Compound & Space group & Case & Functional & Remark & Result & observed \\
\hline
Co$_3$InN & No. 221 & - & LDA (VWN) & - & DOS near E$_F$ (about ±0.2 eV) 0.801 states/eV per atom; spin polarisation near the Fermi level -24.66 %; largest on-site spin moment 0.737 Bohr magnetons & - \\
MgLaCo$_2$P$_2$ & No. 164 & - & DFT-HSE06 & - & DOS near E$_F$ (about ±0.2 eV) 0.425 states/eV per atom & - \\
TaAl & No. 71 & - & MN15-L & - & DOS near E$_F$ (about ±0.2 eV) 0.584 states/eV per atom; mean Fermi velocity ⟨v$_F$⟩ 5.219 10⁵ m/s & - \\
Ir$_2$CuZn & No. 99 & uniaxial strain ∥ [100]: -0.75% & DFT-HSE06 & - & DOS near E$_F$ (about ±0.2 eV) 0.452 states/eV per atom; mean Fermi velocity ⟨v$_F$⟩ 5.059 10⁵ m/s; E$_{strain}$ 0.735 meV atom⁻¹; σ$_{uniaxial}$ (tensile > 0) -2.400 GPa & - \\
B11 TiAg & No. 129 & +2.4% uniaxial deformation along [110], cell otherwise fixed & HISS & - & DOS near E$_F$ (about ±0.2 eV) 0.297 states/eV per atom; mean Fermi velocity ⟨v$_F$⟩ 4.428 10⁵ m/s; E$_{strain}$ 4.450 meV atom⁻¹; σ$_{uniaxial}$ (tensile > 0) 3.401 GPa & - \\
Y6Al2C & Fm-3m & - & LAK & - & DOS near E$_F$ (about ±0.2 eV) 0.731 states/eV per atom & - \\
Heusler NbCo2Al & Fm-3m & +4.5% shear strain between [001] and [110] & WC & - & DOS near E$_F$ (about ±0.2 eV) 0.329 states/eV per atom; mean Fermi velocity ⟨v$_F$⟩ 3.220 10⁵ m/s; spin polarisation near the Fermi level 65.61 %; largest on-site spin moment 1.018 Bohr magnetons & unstrained NbCo2Al (Fm-3m): ordered moment 0.67 μB (for Co) \\
FePd$_2$Cu & No. 123 & uniaxial strain ∥ [001]: -0.75% & PBEsol+SOC & - & DOS near E$_F$ (about ±0.2 eV) 0.720 states/eV per atom; largest on-site spin moment 3.025 Bohr magnetons; magnitude of the largest atomic orbital magnetic moment 0.074 Bohr magnetons & - \\
LaNi2PC & Cmcm & - & vdW-DF2 & - & DOS near E$_F$ (about ±0.2 eV) 0.859 states/eV per atom & - \\
TbY$_2$AuZn$_2$ & No. 164 & - & DFT-HSE06 & - & DOS near E$_F$ (about ±0.2 eV) 0.580 states/eV per atom; spin polarisation near the Fermi level 0.69 %; largest on-site spin moment 6.149 Bohr magnetons & - \\
MoCuAl$_4$ & No. 123 & - & DFT-r2SCAN & - & DOS near E$_F$ (about ±0.2 eV) 0.446 states/eV per atom; Drude plasma energy ħω_p averaged over directions 4.483 eV; ħω_p,ab 4.447 eV; c-axis Drude plasma frequency 4.554 eV; orientation-averaged ρλ product 14.81 10⁻¹⁶ Ω m²; product of resistivity and electron mean free path in the ab plane 14.76 10⁻¹⁶ Ω m² & - \\
FeNi$_3$S$_4$ & No. 215 & - & DFT-r2SCAN & doubtful & DOS near E$_F$ (about ±0.2 eV) 0.531 states/eV per atom; spin polarisation near the Fermi level 66.81 %; largest on-site spin moment 2.320 Bohr magnetons & - \\
HfTaMg$_2$ & No. 123 & - & OFR2 & - & DOS near E$_F$ (about ±0.2 eV) 0.960 states/eV per atom; mean Fermi velocity ⟨v$_F$⟩ 3.433 10⁵ m/s & - \\
Ag$_2$Rh$_3$Zn & No. 123 & fixed Ag$_2$Cu$_3$Zn cell & DFT-r2SCAN & - & DOS near E$_F$ (about ±0.2 eV) 1.086 states/eV per atom; spin polarisation near the Fermi level -37.63 %; largest on-site spin moment 0.800 Bohr magnetons & - \\
Al$_4$AsS$_3$ & No. 139 & uniaxial strain ∥ [001]: +3.6% & TM & - & DOS near E$_F$ (about ±0.2 eV) 0.316 states/eV per atom; E$_{strain}$ 8.035 meV atom⁻¹; σ$_{uniaxial}$ (tensile > 0) 4.021 GPa & - \\
Ti$_4$Ru$_3$Cu & No. 47 & - & r2SCAN+D3(BJ)-ATM+SOC & - & DOS near E$_F$ (about ±0.2 eV) 0.601 states/eV per atom & - \\
CsRhF$_6$ & No. 148 & - & DFT-PBEsol & - & DOS near E$_F$ (about ±0.2 eV) 0.942 states/eV per atom; spin polarisation near the Fermi level -100 %; Hill shear modulus 5.26 GPa; Young's modulus (Voigt–Reuss–Hill average) 13.37 GPa; single-crystal elastic constant C11 18.30 GPa; single-crystal elastic constant C12 4.39 GPa & - \\
HfTaSe$_2$Te$_2$ & No. 10 & - & LAK & - & DOS near E$_F$ (about ±0.2 eV) 0.424 states/eV per atom & - \\
TiTa3 & Immm & at 8 GPa & DFT-HSE06 & - & DOS near E$_F$ (about ±0.2 eV) 1.256 states/eV per atom; mean Fermi velocity ⟨v$_F$⟩ 3.964 10⁵ m/s & - \\
Sb & I4/mmm & - & SCAN & - & DOS near E$_F$ (about ±0.2 eV) 0.643 states/eV per atom; mean Fermi velocity ⟨v$_F$⟩ 14.52 10⁵ m/s & - \\
TiZn$_2$Ge & No. 123 & fixed HfZn$_2$Ge cell & LDA (VWN) & - & DOS near E$_F$ (about ±0.2 eV) 0.427 states/eV per atom; mean Fermi velocity ⟨v$_F$⟩ 5.285 10⁵ m/s & - \\
BaHfBi$_2$ & No. 166 & biaxially strained by +1% in the (0001) plane & DFT-PBEsol & - & DOS near E$_F$ (about ±0.2 eV) 0.249 states/eV per atom; mean Fermi velocity ⟨v$_F$⟩ 5.701 10⁵ m/s; E$_{strain}$ 1.293 meV atom⁻¹; average in-plane normal stress (+ tensile, − compressive) 0.596 GPa & - \\
CaMgZn$_2$Ga & No. 119 & - & DFT-HSE06 & - & DOS near E$_F$ (about ±0.2 eV) 0.392 states/eV per atom; single-crystal elastic constant C11 38.74 GPa; single-crystal elastic constant C12 55.96 GPa; single-crystal elastic constant C13 46.59 GPa; single-crystal elastic constant C33 57.36 GPa; single-crystal elastic constant C44 27.38 GPa & - \\
Y2Ni2Al & Immm & on the lattice of Er2Ni2Al & PBEsol+SOC & - & DOS near E$_F$ (about ±0.2 eV) 0.728 states/eV per atom & - \\